First-principles data

| compound | space group | case | experiment | method | remark | result |
|---|---|---|---|---|---|---|
| Sc₃HfAl₈ | Cm, No. 8 | neutral Hf on the Al site (site 2 of 4), 36 atoms per supercell, pure elements as reference | - | DFT-PBEsol | - | defect formation energy 1.72 eV |
| Bi₂Ge₃O₉ | P6₃/m, No. 176 | In at the Bi position, 1 out of 4 | - | DD-PBE0 | - | calculated widest gap near the Fermi level 4.415 eV; calculated gap between filled and empty levels 4.415 eV |
| Fe₂GeO₅ | Cmcm, No. 63 | (001)-oriented surface, 9.4 Å slab | - | DFT-PBEsol | - | net moment 1.01 μB/atom |
| BaSrGe4Sb4 | P2/m | - | - | DFT (r2SCAN) | - | energy of formation -0.32 eV/atom |
| SrNi₄O₈ | R3̄m, No. 166 | Be at the Ni position (site 1 of 2), 1 out of 8 | - | DFT-PBEsol | - | lattice constant a 5.567 Å; lattice constant c 17.57 Å; mean distance from the doped site to its 6 nearest neighbours 1.858 Å; change in volume per atom -3.128 % |
| CrTaC₂ | P4/mmm, No. 123 | (110)-oriented surface, 10.8 Å slab | - | DFT-PBEsol | doubtful | work function 4.10 eV |
| NiAuIn₄ | P4/mmm, No. 123 | (101)-oriented surface, 7.3 Å slab | - | AM05 | doubtful: it includes the strain energy of another functional's geometry | surface energy 0.82 J/m2 |
| L12 PtNi3 | Pm-3m | Ga substituting for Ni, 1 in 24 | - | DFT-PBEsol | - | density of states within about 0.4 eV of the Fermi level 1.475 states/eV per atom; spin polarisation near the Fermi level -47.47 %; net spin moment of the cell 16.89 μB; largest spin moment on one atom 0.688 μB |
| BaCuAlSi₂ | I4̄m2, No. 119 | (100)-oriented surface, 8.7 Å slab | - | r2SCAN+rVV10 | - | surface energy 0.99 J/m2 |
| V₃Cu | Cmmm, No. 65 | - | - | r2SCAN+D3(BJ) | - | volume 12.5 Å³/atom |
| Tl2ZrBr6 | C2/m | Pb substituting for Tl, 1 in 8 | - | DFT (r2SCAN) | - | substitution energy 1.47 eV |
| CaMnSb₂ | P4/nmm, No. 129 | (100)-oriented surface, 8.6 Å slab | - | mBEEF | not the ground state; doubtful: it includes the strain energy of another functional's geometry | surface energy 0.83 J/m2 |
| PbZrO3 | Imma | - | - | SOGGA | - | calculated widest gap near the Fermi level 2.034 eV; calculated gap between filled and empty levels 2.034 eV |
| hexagonal vanadium diboride | - | Cr at the vanadium position, 1 out of 8 | - | HSEsol | - | density of states within about 0.4 eV of the Fermi level 0.263 states/eV per atom |
| Ca4SnP | P4/mmm | (101) surface, 16.4 Å film | - | hybrid DFT (HSE06) | - | work function 1.99 eV |
| CaFeCoC₂ | I4̄m2, No. 119 | Zr at the Ca position, 1 out of 5 | - | DFT (r2SCAN) | - | lattice constant a 3.375 Å; lattice constant c 9.747 Å; mean distance from the doped site to its 22 nearest neighbours 3.017 Å; change in volume per atom -3.464 % |
| orthorhombic TlO₄Cl | Pnma, No. 62 | (001)-oriented surface, 3.7 Å slab | - | DFT (LDA) | - | calculated smallest direct gap 4.106 eV |
| RbCdSbBr₂Cl₄ | C2, No. 5 | - | - | DFT-PBEsol | - | volume 33.7 Å³/atom |
| Ca5ZnO6 | C2/m | Bi substituting for Zn, 1 in 4 | - | DFT (r2SCAN) | - | lattice constant a 5.848 Å; lattice constant b 10.11 Å; lattice constant c 5.853 Å; mean distance from the doped site to its 6 nearest neighbours 2.409 Å; change in volume per atom 3.975 % |
| BaPd₂Ag₄ | I4/mmm, No. 139 | (100)-oriented surface, 10.5 Å slab | - | hybrid DFT (HSE06) | doubtful: it includes the strain energy of another functional's geometry | surface energy 0.63 J/m2 |
| Y5Sc3As4P4 | C2/m | - | - | hybrid DFT (HSE06) | - | volume 22.0 Å³/atom |
| CuCoS₂ | R3̄m, No. 166 | (112̄0)-oriented surface, 11.6 Å slab | - | DFT (r2SCAN) | - | surface energy 0.83 J/m2 |
| Hf₂Ge | I4/mcm, No. 140 | (101)-oriented surface, 10.2 Å slab | - | DFT-PBEsol | - | work function 3.62 eV |
| Ta2MnFe | P4/mmm | (110) surface, 6.4 Å film | - | hybrid DFT (HSE06) | doubtful: it includes the strain energy of another functional's geometry | surface energy 2.33 J/m2 |
| argentic fluoride | I4/mcm, No. 140 | (101)-oriented surface, 8.6 Å slab | bulk AgF2 (alpha-AgF2, Pbca): band gap 2.2 eV (ceramic, spectroscopic ellipsometry) | DFT-PBEsol | - | calculated band gap 0.00 eV |
| Cs₄RuO₄ | I4/m, No. 87 | (001)-oriented surface, 5.9 Å slab | - | hybrid DFT (HSE06) | not the ground state | surface energy 0.12 J/m2 |
| Al3PAs2 | P63mc | (10-10) surface, 3.4 Å film | - | vdW-DF-cx | - | ionization energy 5.73 eV |
| B27 titanium monosilicide | - | (110)-oriented surface, 4.7 Å slab | bulk TiSi (Pnma): band gap 0 eV (metallic, no gap) | DFT (r2SCAN) | - | calculated band gap 0.00 eV |
| BaMgCu₂ | R3̄m, No. 166 | - | - | r2SCAN+SOC | - | density of states within about 0.2 eV of the Fermi level 0.550 states/eV per atom; mean Fermi velocity 5.572 10⁵ m/s |
| BaSrMgPd | R3m, No. 160 | - | - | AM05 | doubtful | mean Fermi velocity 3.806 10⁵ m/s |
| ScBiSb₂Te₆ | R3m, No. 160 | Hf at the Bi position, 1 out of 4 | - | rVV10 | doubtful: the moment doesn't fit the electron count, so bands are partly filled on this k-mesh | net spin moment of the cell 0.781 μB; largest spin moment on one atom 0.214 μB |
| MgZnTe₂ | I4̄2d, No. 122 | (110)-oriented surface, 6.7 Å slab | - | hybrid DFT (HSE06) | - | ionization energy 6.00 eV |